DFT (PBEsol) predicts that cubic Ti2Si [Fd-3m] has a density of states within about 0.4 eV of the Fermi level of 0.874 states/eV per atom.
SevenNet-l3i5 (machine-learned potential) predicts that tetragonal KLaHf2Se6 [P4/mmm] (remark: without LO-TO splitting) has a highest zone-center phonon of 267 cm-1.
GLLB-SC gives monoclinic hafnium oxide [P21/c] an electron effective mass of 1.41 m_e.
DFT (PBEsol) gives rhombohedral CoNiO2 [R-3m] (uniaxial ε_[0001] = +1.5%, ε_⊥ = 0) a density of states within about 0.2 eV of the Fermi level of 0.585 states/eV per atom, a mean Fermi velocity of 1.492 10⁵ m/s, a spin polarisation near the Fermi level of -98.68 %, a largest spin moment on one atom of 2.312 μB, an energy relative to the unstrained cell of 1.805 meV/atom and a uniaxial stress, positive in tension of 4.982 GPa.
PET-OMat-S (machine-learned potential) gives monoclinic Hf2Ti3CN4 [C2/m] (remark: without LO-TO splitting) a highest zone-center phonon of 698 cm-1.
GFN1-xTB (tight binding) gives monoclinic InGa3Al2P6 [Pm] (uniaxial ε_[010] = +1.5%, ε_⊥ = 0) an energy relative to the unstrained cell of 1.944 meV/atom and a uniaxial stress, positive in tension of 1.816 GPa.
DFT (PBE) predicts that hexagonal Cd2AsI [P-6m2] has a density of states within about 0.2 eV of the Fermi level of 0.227 states/eV per atom and a mean Fermi velocity of 4.747 10⁵ m/s.
DFT (PBEsol) predicts that Nb2SC MAX phase [P63/mmc] has a lattice constant a of 3.265 Å, a lattice constant c of 11.55 Å, a density of 7.162 g/cm³ and a mean distance to the nearest neighbour of 2.288 Å. As measured, it has a = 3.297, c = 11.547 Å (300 K, powder XRD).
DFT (r2SCAN) gives rhombohedral Mg3TlNiO6 [R-3c] a largest spin moment on one atom of 1.020 μB.
DFT (PBEsol) predicts that a two-dimensional (2D) nanosheet of germanium selenide (+2% in-plane biaxial strain) has a calculated smallest direct gap of 1.030 eV.
PBE+D3 predicts that LiBeAs [P4/nmm] (+2.25% biaxial strain in the (110) plane) has a volume of 14.2 Å³/atom. Measurements on unstrained LiBeAs (P4/nmm) find a volume of 14.57 Å³/atom (diffraction).
SevenNet-l3i5+D3(BJ) (machine-learned potential) gives Ba2ZrHfO6 [P4/mmm] a volume of 14.9 Å³/atom.